First-principles data

According to GGA-PBEsol, AgCuBeSiS4 (space group I-4) has an aggregate compressional wave velocity VP of 5.728 km/s, a S-wave velocity of the polycrystalline material of 2.874 km/s and a θD^el of 370.1 K.

At the HSE level, B2PAs (space group Pmc2_1) shows a calculated electronic band gap of 1.49 eV.

According to DFT-LDA, Bi2In2Se5 (space group P-3m1) has a bulk modulus B of 53 GPa.

At the r2SCAN+rVV10 level, W2NiCoAs4 (space group P-3m1) shows a D(E) averaged from about 0.2 eV below to about 0.2 eV above EF of 0.345 states/eV per atom.

At the GGA-PBEsol level, RbIF2 (space group C2/m) shows a mean electronic dielectric constant ε∞ of 2.415 and an orientationally averaged refractive index in the long-wavelength limit of 1.554.

According to GGA-PBEsol, InAlSb2 (space group P-4m2) (+0.8% biaxial strain in the (001) plane) (remark: without LO-TO splitting) has a top zone-centre optical mode of 312 1/cm.

At the GGA-PBEsol level, Zn5Mg3S7Se (space group P3m1) shows a directional harmonic mean hole mass ⟨1/mh*⟩⁻¹ of 0.441 m₀, a Voigt–Reuss–Hill shear modulus of 25.31 GPa, a Young's modulus (Voigt–Reuss–Hill average) of 67.50 GPa, a C11 of 104.9 GPa and a C12 of 53.02 GPa.

At the GGA-PBEsol level, AlCu2Mo (space group P4/mmm) shows a D(E) averaged from about 0.2 eV below to about 0.2 eV above EF of 0.521 states/eV per atom, a mean Fermi speed of 3.526 10⁵ m/s, a Voigt–Reuss–Hill shear modulus of 84.63 GPa, a Young's modulus (Voigt–Reuss–Hill average) of 219.6 GPa, a C11 of 259.7 GPa and a C12 of 139.1 GPa.

At the GGA-PBEsol level, ZrHfCa2As4 (space group P2/m) shows a ΔHf of -1.19 eV/atom.

At the rVV10 level, Zr3STe3Se2 (space group P1) shows a bulk modulus B of 30 GPa.

According to HSE, Fr3CsCuBr3 (space group Amm2) (remark: doubtful: it includes the strain energy of another functional's geometry) has an enthalpy of mixing ΔH_mix from the Cmmm end members Fr4CuBr3 and Cs4CuBr3 of 0.682 meV per atom.

According to DFT-LDA, ZnSbP (space group I2_12_12_1) has a lowest optical phonon frequency at Γ (imaginary shown as negative) of 67.11 1/cm.

At the r²SCAN level, V6Sn2O (space group Fm-3m) shows a ΔHf of -0.46 eV/atom.

At the WC level, Pb2Sn3Si3 (space group P3m1) (in the Sn3Ge2Si3 lattice) shows a D(E) averaged from about 0.2 eV below to about 0.2 eV above EF of 0.133 states/eV per atom.

At the PBEsol+SOC level, ScSbFe2O6 (space group R3) (remark: not the ground state) shows a D(E) averaged from about 0.2 eV below to about 0.2 eV above EF of 0.649 states/eV per atom, a largest on-site spin moment of 3.595 μ_B and a maximum absolute site-resolved orbital moment m_orb of 0.097 μ_B.

According to GGA-PBEsol, MoTaZrSi6 (space group P2) has a ΔHf of -0.59 eV/atom.

At the GGA-PBEsol level, Nb2ScLaO8 (space group I-4) (remark: doubtful) shows an electron band mass of 4.33 m₀.

At the r2SCAN+D3(BJ) level, HfTeSe (space group C2/m) (+1.5% (100) biaxial strain, out-of-plane dimension fixed) shows a ⟨dNN⟩ of 2.749 Å, a distance from tellurium to the closest atom in its first coordination shell of 2.904 Å and a distance from Te to its farthest first-shell neighbor of 2.904 Å.

At the r2SCAN+D3(BJ) level, HfPt2S2Se4 (space group C2/m) shows a ΔHf of -0.86 eV/atom.

At the WC level, PdV5 (space group Cmmm) (ε_[001] = -0.75%, uniaxial) shows a D(E) averaged from about 0.2 eV below to about 0.2 eV above EF of 0.908 states/eV per atom.

At the r2SCAN+SOC level, BiAu2Sr2Sb (space group P-4m2) shows a D(E) averaged from about 0.4 eV below to about 0.4 eV above EF of 0.129 states/eV per atom.

At the r2SCAN+D3(BJ)-ATM level, CdBa2TeO6 (space group R-3) (+2.4% (0001) biaxial strain) shows a calculated lowest direct bandgap of 1.865 eV. When unstrained CdBa2TeO6 (I4/m) is measured, the band gap is 3.3 eV (powder, diffuse reflectance).

At the PET-MAD-S 1.6 (machine-learned potential) level, BaPdP2 (space group Cmcm) shows a ΔHf of -0.89 eV/atom.

At the MGGAC level, AgLiCl2 (space group P-4m2) shows a directional harmonic mean hole mass ⟨1/mh*⟩⁻¹ of 2.009 m₀.